Simulation summary

Calculations on CaZnSi (Imma, #74) with DFT-HSE06 yield a volume of 19.0 Å³ per atom.
Calculations on MgMoN2 (P63/mmc) (-2% uniaxial strain along [0001]) with DFT-PBEsol yield a volume of 9.4 Å³ per atom. When unstrained MgMoN2 (P63/mmc) is measured, the volume is 9.68 Å³/atom (298 K, diffraction).